Calculated properties

formula, symmetry, functional, result, expt.
Ruddlesden-Popper distrontium titanate, -, LAK, volume 14.0 Å³ per atom, volume = 13.58 Å³/atom (diffraction)
NaLaSe2, P-3m1, DFT (LDA), hole mass (harmonic mean over directions) 0.588 m_e, -